Simulation summary

HSE gives a substitutional Si impurity at the Mg site (SiMg) in post-perovskite magnesium metagermanate (1 out of 6) a calculated largest eigenvalue gap in the neighborhood of the Fermi level of 2.656 eV and a calculated HOMO-LUMO gap of 1.645 eV. Experiment gives undoped MgGeO3 (Pbca) an optical gap of 5.68 eV (polycrystal, 295 K, diffuse reflectance).